Calculated properties

vanadium difluoride in Pbcn, #60 by r2SCAN+U -> volume 12 Å3/atom; vs observed: VF2 (P42/mnm): volume = 12.44 Å³/atom (diffraction)
manganese titanium oxide (Mn3Ti2O8) in C2/m, #12 by r2SCAN -> volume 11 Å3/atom
Mn2NF in I-42d, #122 by r2SCAN+U -> volume 14 Å3/atom
CaAuGa intermetallic in Pnma, #62 by r2SCAN -> volume 21 Å3/atom; vs observed: volume = 21.31 Å³/atom (diffraction)
SrLaO2Br in Cmcm, #63 by r2SCAN+D3 -> volume 22 Å3/atom
LiLuZnWO6 in R3, #146 by r2SCAN -> volume 11 Å3/atom
potassium sodium iron fluoride (KNa2FeF6) in C2/m, #12 by r2SCAN+U -> volume 16 Å3/atom
trinickel disulphide in P2_1/m, #11 by r2SCAN -> volume 14 Å3/atom; vs observed: Ni3S2 (R32): volume = 13.50 Å³/atom (diffraction)